First-principles data

Crystal & Symmetry & Case & Functional & Remark & Total (electronic + ionic) dielectric constant & lab value \\
\hline
Cs2SiF6 (cesium hexafluorosilicate) & Fm-3m & -2% uniaxial deformation along [111] & PBEsol & - & 5.6 & - \\
NaSi2N3 & Cmc21 & -1.6% uniaxial deformation along [010] & PBEsol & - & 8.4 & - \\
InGaCdO4 & R3m & - & PBE & doubtful & 12.5 & - \\
cubic perovskite barium zirconate & - & - & PBE & doubtful & 65.2 & static permittivity 43 (cubic perovskite) \\
KBiTe2 & R-3m & (0001) in-plane biaxial strain of +1.6% & r²SCAN & - & 40.2 & - \\
Sr2ScTaO6 & C2/m & - & PBE & - & 41.0 & - \\
double perovskite Ba2CaTeO6 & - & at a pressure of 3 GPa & PBE & - & 19.6 & - \\
SnO2 & P63mc & - & PBE+D3(BJ) & - & 9.0 & SnO2 (P42/mnm): static permittivity 9 (ceramic) \\
K2TaSbO6 & Fm-3m & - & PBE & - & 21.2 & - \\
ordered W0.5Mo0.5S2 & P-6m2 & +1.2% uniaxial deformation along [11-20] & PBE+D3(BJ) & - & 12.3 & - \\
K2SiF6 (potassium hexafluorosilicate) & Fm-3m & (111) in-plane biaxial strain of +1% & LDA & - & 5.0 & - \\
rock-salt sodium bromide & - & (111) in-plane biaxial strain of +1.5% & PBE & - & 7.3 & unstrained NaBr (Fm-3m): static permittivity 6.28 (tabulated) \\
GaAl2PAs2 & P3m1 & uniaxial ε_[0001] = +1.5%, ε⊥ = 0 & PBE & doubtful & 12.7 & - \\
TiSiN2O & Cc & - & PBE & - & 9.2 & - \\
InAlP2 & P-4m2 & -1.5% biaxial strain in the (001) plane & PBEsol & - & 12.0 & - \\
GaInO3 & R3c & - & PBEsol & - & 14.9 & - \\
ScGaAl2N4 & P-42m & - & PBEsol & - & 10.4 & - \\
Mg5Zn2O7 & C2/m & +3% uniaxial deformation along [010] & r²SCAN & - & 14.6 & - \\
CuGaO2 (copper gallium oxide) & R-3m & lattice fixed to that of CuAlO2 & PBEsol & - & 10.1 & - \\
calcite-type gallium borate & - & - & PBEsol & - & 10.6 & - \\
sellaite (magnesium fluoride) & - & (001) in-plane biaxial strain of +2% & PBE & - & 5.6 & unstrained MgF2 (P42/mnm): static permittivity 5 (bulk value) \\
Al2AsBi & P-4m2 & - & r²SCAN & doubtful & 13.2 & - \\
TaSbO5 & Pm & - & LDA & - & 22.6 & - \\
ordered Mg0.2Zn0.8O & C2/m & - & PBEsol & - & 22.3 & - \\